crystal & space group & method & computed E$_{g}$^dir [eV] & observed \\
\hline
clinosafflorite (cobalt diarsenide) & - & HSEsol & 0.382 & band gap 0.35 eV (thermal gap, approximate) \\
ordered Ga$_{0.25}$Al$_{0.75}$N & Cm & DD-RSH-CAM & 5.595 & Ga0.25Al0.75N (alloy, wurtzite, P63mc): band gap 5.25 eV (film, 300 K, deep-UV photoluminescence) \\